Calculated properties

1. Ga₄Bi₃Sb in No. 215: optB88-vdW (remark: doubtful: the pseudopotential, basis or grid may have caused an error) highest phonon frequency at q = 0 for the cell used in the calculation 191.5 cm-1
2. hexagonal Na3Sb in P63/mmc, at 8 GPa: QSGW calculated minimum direct band gap 2.475 eV [experiment: Na3Sb (hexagonal, P63/mmc): band gap = 1.1 eV (n-type photocathode)]
3. Ga₃AlSeTe₂S₃ in No. 8: PET-OMat-S (machine-learned potential) volume 27 Å³/atom
4. RuSn in No. 221: r²SCAN isotropic aggregate VP 5.045 km s⁻¹, transverse wave speed cT in a polycrystalline solid 2.454 km s⁻¹, Debye temperature from elastic wave velocities 322.0 K
5. SnGe₉ in No. 44: PET-OMAD-S (machine-learned potential) volume 24 Å³/atom
6. TiIr₄Pt in No. 216: HSE (remark: doubtful: it includes the strain energy of another functional's geometry) ΔEf 0.0 eV atom⁻¹
7. Cs2TeCl4IBr in I4mm: HSE (remark: doubtful: it includes the strain energy of another functional's geometry) formation energy referenced to the I4/mmm phases of Cs₂TeCl₄Br₂ and Cs₂TeCl₄I₂ 2.530 meV/atom
8. Z-phase TaCrN in No. 129: PBEsol+DMFT maximum dynamically screened moment of a d shell in the paramagnetic state 0.062 μ_B, maximum short-time (τ = 0) d-shell moment 1.872 μ_B, effective mass enhancement 1.196
9. B₂PSb in No. 160, +3% isotropic strain within the (0001) plane: PET-OMat-S (machine-learned potential) volume 16 Å³/atom
10. MnP-type PtSi, +3% isotropic strain within the (100) plane: HISS lowest ω_opt(Γ) (< 0 if imaginary) -34.86 cm-1
11. Sc₂Fe₂Al in No. 71: r²SCAN (remark: doubtful; without LO-TO splitting) highest optical phonon frequency at Γ 360 cm-1
12. KBO₂ in No. 122: MACE-MPA-0 (machine-learned potential) volume 10 Å³/atom [experiment: KBO2 (R-3c): volume = 14.37 Å³/atom (diffraction)]
13. Cu₂CdSnS₂Te₂ in No. 42, at 1 gigapascals: v2-sregTM electronic density of states near the Fermi level (within about 0.2 eV) 0.041 states/eV per atom
14. In7P2As5 in R3m: GGA-PBEsol compression modulus 58 GPa
15. MnFeB₂ in No. 38: HISS electronic density of states near the Fermi level (within about 0.2 eV) 0.180 states/eV per atom, spin polarization near the Fermi level 17.54 %, arithmetic mean of the Voigt and Reuss shear moduli 153.7 GPa, Hill Young's modulus EH 343.1 GPa, largest local spin magnetic moment μ_spin 3.397 μ_B, polycrystalline Poisson's ratio ν (Hill average) 0.116
16. Bi₂CrAlO₆ in No. 146, at the lattice parameters of Bi₂CrGaO₆: B3PW91 calculated energy gap 4.0 eV